At the PBE0@PBE level, dicalcium lead tetraoxide (Ca2PbO4) in No. 55 shows a computed minimum direct band gap of 3.693 eV.
According to PBE, Cu4SiCO6 in No. 5 (external pressure of 2 GPa) has a d_max from C to its first coordination shell of 1.324 Å and a volume change of -4.124 %.
According to PBE, Nd2Mn3Sn2Ge3 in No. 72 (remark: 4f levels left out) has a computed E_CBM − E_VBM over the mesh k-points only (may exceed the true Eg, taken as 0 if below 0.1 eV) of 0.00 eV.
At the PBE level, CdZnSSe in P3m1 shows a mean atomic volume of 25 A^3/atom.
According to PW91+SOC, indium metal (In) in No. 221 has an electronic density of states near the Fermi level (within about 0.2 eV) of 0.562 states/eV per atom and an average Fermi velocity of 12.86 10⁵ m/s.
At the PET-MAD-S 1.6 (machine-learned potential) level, a nanosheet of ZrTiSe4 (+0.5% equibiaxial in-plane strain) shows an elastic strain energy of 0.529 meV/atom and an average in-plane stress (tensile positive) of 0.426 N/m.
At the EAM (force field) level, fluorite-type Al2Cu in No. 225 (under biaxial strain of +1.5% in the (001) plane) shows a lowest ω_opt(Γ) (< 0 if imaginary) of 300.0 cm⁻¹.
According to PET-MAD-S 1.6 (machine-learned potential), Ta2VCN2 in No. 38 (remark: without LO-TO splitting) has a highest optical phonon frequency at Γ of 749 cm⁻¹.
At the PET-MAD-S 1.6 (machine-learned potential) level, WMo3N4 in No. 164 (-0.75% axial strain in the [0001] direction) shows a mean atomic volume of 10 A^3/atom.
At the PBE level, palladium (Pd) in No. 225 shows an incompressibility of 171 GPa. When it is measured, the bulk modulus is 180.8 GPa (300 K).
According to LDA, BaPbRu2O6 in Imm2 has a D_calc of 8.882 g/cm³, an average nearest-neighbor distance of 2.083 Å, an a-axis length of 5.551 Å, a unit-cell parameter b of 7.758 Å, a lattice parameter c of 5.579 Å and an average distance from the Pb site to its 12 nearest neighbors of 2.773 Å.
At the rVV10 level, WSeTe in Cm (-1.6% biaxial strain in the (001) plane) shows a d_max from Te to its first coordination shell of 2.769 Å and a strain component in the direction normal to (001) of 0.609 %.
According to PBEsol, HfTa2ZrSi4 in Pmm2 (-1% biaxial strain in the (001) plane) has an electronic density of states near the Fermi level (within about 0.2 eV) of 0.530 states/eV per atom.
At the PBE+D3(BJ) level, InGaS2 in No. 187 shows a hole effective mass (harmonic mean over directions) of 0.350 m0, a G_Hill of 18.50 GPa, an aggregate Young's modulus Y (VRH) of 46.68 GPa, an elastic stiffness constant C11 of 89.14 GPa and an elastic stiffness constant C12 of 27.27 GPa.
At the optB86b-vdW level, FePt2Ni in No. 123 (applied [100]–[001] shear of +0.75%) shows a computed Eg of 0.0 eV.
At the r2SCAN level, copper antimony disulphide (CuSbS2) in No. 160 (external pressure of 4 GPa) shows an a-axis length of 3.579 Å, a lattice parameter c of 22.09 Å, a D_calc of 5.070 g/cm³, an average nearest-neighbor distance of 2.315 Å, a shortest bond length from Sb to its first coordination sphere of 2.688 Å and a d_max from Sb to its first coordination shell of 2.746 Å. Experiment gives CuSbS2 (chalcostibite, Pnma) at ambient pressure a density of 4.95 g/cm³.
At the PBE level, Cr3B4 in No. 71 (under biaxial strain of +1% in the (001) plane) shows a d_max from Cr to its first coordination shell of 2.336 Å and a strain component in the direction normal to (001) of -0.535 %.
According to MACE-MPA-0 (machine-learned potential), Cu2CoPtAl4 in No. 65 (remark: doubtful: it relaxed to a cell whose proportions differ from the given one's by over 8%) has an incompressibility of 156 GPa.
According to PBE+D2, fcc Fe in Fm-3m has a mean atomic volume of 10 A^3/atom. In the lab, it shows a volume of 11.89 Å³/atom (diffraction).
According to LDA, Sc2Ge2Se2S3 in P3m1 (+1% biaxial strain in the (0001) plane) has a mean atomic volume of 21 A^3/atom.
According to PBE, palladium ditelluride (PdTe2) in No. 205 (remark: without LO-TO splitting) has a highest optical phonon frequency at Γ of 149 cm⁻¹.
According to optB88-vdW, MnFeSe2 in No. 164 has a net magnetization of 1.2 Bohr magnetons per atom.
According to PBE, CsCl-type RuTi has a D_calc of 8.467 g/cm³, an average nearest-neighbor distance of 2.667 Å, an a-axis length of 3.080 Å and an average distance from the Ti site to its 8 nearest neighbors of 2.667 Å. In experiments on it, a = 3.067 Å (B2).
At the PBE level, InAl2GaSe6 in No. 8 shows a mean atomic volume of 27 A^3/atom.